{"formula": "monoclinic BiSbTe3", "sg": "No. 10", "case": "at p = 0.5 GPa", "xc": "optB88-vdW", "remark": "without LO-TO splitting", "highest phonon wavenumber at q = 0 (without LO–TO splitting) [cm^-1]": 149, "observed": "BiSbTe3 (alloy, R-3m) at ambient pressure: highest zone-centre phonon = 155.5 cm⁻¹ (Raman)"}
{"formula": "NbRu3", "sg": "P63/mmc", "case": "on the lattice of WRu3", "xc": "r²SCAN+rVV10", "DOS near EF (about ±0.2 eV) [states/eV per atom]": 1.267}
{"formula": "FeCo4Ga3", "sg": "P4/mmm", "xc": "HSE12s", "calculated bandgap [eV]": 0.00}
{"formula": "monoclinic Cs2Li2PtO4", "sg": "No. 12", "xc": "GGA-PBEsol", "remark": "doubtful", "low-frequency dielectric constant": 13.9}
{"formula": "rhombohedral CuCNTe", "sg": "No. 160", "xc": "HSE06", "calculated bandgap [eV]": 2.41}
{"formula": "rhombohedral CdAlSbS", "sg": "No. 160", "xc": "GGA-PBEsol", "formation energy from the elements [eV atom⁻¹]": -0.42}
{"formula": "trigonal La3LuO6", "sg": "No. 156", "xc": "GGA-PBEsol", "low-frequency dielectric constant": 24.5}
{"formula": "orthorhombic Lu2S2Te", "sg": "No. 71", "xc": "TASK", "direction-averaged hole mass mh (harmonic mean) [m_0]": 0.369}
{"formula": "IrRhPt10", "sg": "C2/m", "case": "+4.5% biaxial strain in the (001) plane, other dimensions held", "xc": "PET-MAD-S 1.6 (machine-learned potential)", "minimum optical phonon frequency ω_min at the Γ point (imaginary modes negative) [cm^-1]": 62.94}
{"formula": "orthorhombic Ga2SeTe2", "sg": "No. 44", "case": "(001)-plane biaxial strain: +1%", "xc": "GGA-PBEsol", "remark": "doubtful", "low-frequency dielectric constant": 13.7}
{"formula": "cubic Sr4In6O12Te", "sg": "No. 217", "xc": "MACE-MPA-0 (machine-learned potential)", "formation energy from the elements [eV atom⁻¹]": -1.98}
{"formula": "Na3ScO3", "sg": "Pm-3m", "xc": "GGA-PBEsol", "minimum optical phonon frequency ω_min at the Γ point (imaginary modes negative) [cm^-1]": -64.54, "orientationally averaged electronic relative permittivity εr,∞": 3.897, "orientationally averaged refractive index in the long-wavelength limit": 1.974, "optical birefringence (extraordinary minus ordinary)": 0.000}
{"formula": "tetragonal yttrium oxytelluride (Y2O2Te)", "sg": "No. 139", "xc": "r²SCAN", "shear modulus (VRH average) [GPa]": 42.27, "aggregate Young's modulus Y (VRH) [GPa]": 109.0, "elastic constant C11 [GPa]": 198.4, "elastic constant C12 [GPa]": 45.00, "elastic constant C13 [GPa]": 41.18}
{"formula": "trigonal Sc2HfPt2", "sg": "No. 164", "xc": "PET-MAD-S 1.6 (machine-learned potential)", "remark": "without LO-TO splitting", "highest phonon wavenumber at q = 0 (without LO–TO splitting) [cm^-1]": 246}
{"formula": "orthorhombic magnesium niobate (MgNb2O6)", "sg": "No. 38", "xc": "MACE-MPA-0 (machine-learned potential)", "bulk modulus B0 [GPa]": 46}
{"formula": "tetragonal SrPtAgGe2", "sg": "No. 119", "xc": "r²SCAN", "remark": "without LO-TO splitting", "highest phonon wavenumber at q = 0 (without LO–TO splitting) [cm^-1]": 201}
{"formula": "chalcopyrite AgGaS2", "sg": "I-42d", "case": "+3% biaxial strain in the (110) plane, other dimensions held", "xc": "PET-OMat-S (machine-learned potential)", "minimum optical phonon frequency ω_min at the Γ point (imaginary modes negative) [cm^-1]": 35.72}
{"formula": "tetragonal TaAuAl", "sg": "No. 129", "xc": "PET-OMat-S (machine-learned potential)", "bulk modulus B0 [GPa]": 138}
{"formula": "monoclinic Na2Sc2SeTe3", "sg": "No. 5", "case": "with the lattice vectors of Na2Ga2SeTe3", "xc": "HSE06", "calculated minimum direct band gap [eV]": 2.885}
{"formula": "orthorhombic Al4NAs3", "sg": "No. 38", "xc": "HSE06", "DOS near EF (about ±0.2 eV) [states/eV per atom]": 0.043}
{"formula": "orthorhombic B4PAsSb2", "sg": "No. 25", "xc": "SevenNet-l3i5 (machine-learned potential)", "formation energy from the elements [eV atom⁻¹]": 0.16}
{"formula": "cubic InB3N4", "sg": "No. 215", "case": "(111)-plane biaxial strain: -1%", "xc": "r²SCAN", "calculated minimum direct band gap [eV]": 3.793}
{"formula": "cubic Ni3Sn", "sg": "No. 221", "case": "with the lattice vectors of Ni3Ga", "xc": "LDA", "DOS near EF (about ±0.2 eV) [states/eV per atom]": 0.588, "average Fermi velocity [10⁵ m/s]": 1.650, "maximum local spin moment [Bohr magnetons]": 0.000}
{"formula": "NbV2Mn3Al6", "sg": "Imm2", "xc": "SCAN+rVV10", "alloy formation enthalpy from the F-43m parent compounds VMnAl2 and NbMnAl2 [meV atom⁻¹]": 4.117}
{"formula": "monoclinic Rb2SrSn2Se4", "sg": "No. 12", "xc": "vdW-DF3-opt1", "formation energy from the elements [eV atom⁻¹]": -1.14}
{"formula": "cubic CeAu2Al", "sg": "No. 225", "xc": "LDA", "magnetic moment per atom [μ_B/atom]": 0.00}
{"formula": "triclinic CdGaAlSSe3", "sg": "No. 1", "case": "ε_biax = +2% in the (001) plane, all other strains zero", "xc": "HSE06", "remark": "without LO-TO splitting", "highest phonon wavenumber at q = 0 (without LO–TO splitting) [cm^-1]": 404}
{"formula": "trigonal RuMoSi4C6", "sg": "No. 156", "xc": "r²SCAN+SOC", "DOS near EF (about ±0.4 eV) [states/eV per atom]": 0.253}
{"formula": "Ca3GeO5", "sg": "P-43m", "xc": "GGA-PBEsol", "electron effective mass [m_0]": 0.42}
{"formula": "rhombohedral Mg4OTe3", "sg": "No. 160", "xc": "GGA-PBEsol", "minimum optical phonon frequency ω_min at the Γ point (imaginary modes negative) [cm^-1]": -175.4}
{"formula": "FeNi2HgN", "sg": "P4/mmm", "xc": "HSE12s", "remark": "doubtful", "magnetic moment per atom [μ_B/atom]": 0.41}
{"formula": "tetragonal PbSi4C5", "sg": "No. 119", "xc": "r²SCAN", "calculated bandgap [eV]": 1.19}